Simulation summary

At the LDA level, Y6ZnAg (I4/mmm, No. 139) shows a volume per atom of 25.6 A^3/atom.
At the r2SCAN+D3(BJ) level, Tl2Ga2Se3Te (R3m, No. 160) (remark: without LO-TO splitting) shows a highest optical phonon frequency at Γ of 285 cm^-1.
According to PBEsol, Cu2CdTiS4 (I-42m, No. 121) has an E_f of -0.73 eV/atom.
According to r2SCAN+D3(BJ), Hf2TaSe4Te2 (P3m1, No. 156) has a lowest ω_opt(Γ) (< 0 if imaginary) of 17.76 cm^-1.
In the lab, PdSn2 (I41/acd) shows a formation enthalpy of -150 kJ/mol (at 300 K, by direct drop calorimetry). According to PBEsol, PdSn2 (Fm-3m, No. 225) has an E_f of -0.43 eV/atom.
At the PET-OMat-S+D3(BJ) (machine-learned potential) level, orthorhombic antimony(III) selenide (biaxially strained by -3% in the (100) plane) shows a lowest ω_opt(Γ) (< 0 if imaginary) of 20.67 cm^-1.
According to HSE06, ScSn (Cmcm, No. 63) (remark: without LO-TO splitting) has a highest optical phonon frequency at Γ of 233 cm^-1.
According to PET-OMat-S (machine-learned potential), ZrV4W (F-43m, No. 216) has an E_f of 0.00 eV/atom.
According to DD-RSH-CAM, TaRuSb (F-43m, No. 216) (ε = +3.6% along [001], all other strain components zero) has a calculated direct band gap of 2.210 eV.
According to r²SCAN, V3Re (P4/mmm, No. 123) has an E_f of -0.29 eV/atom.
At the PBEsol+D3(BJ) level, C5N4 (R3c, No. 161) (2 GPa) shows a lowest ω_opt(Γ) (< 0 if imaginary) of 73.08 cm^-1.
At the MACE-MPA-0 (machine-learned potential) level, ZnPSe (Pmn21, No. 31) shows a lowest ω_opt(Γ) (< 0 if imaginary) of 51.90 cm^-1.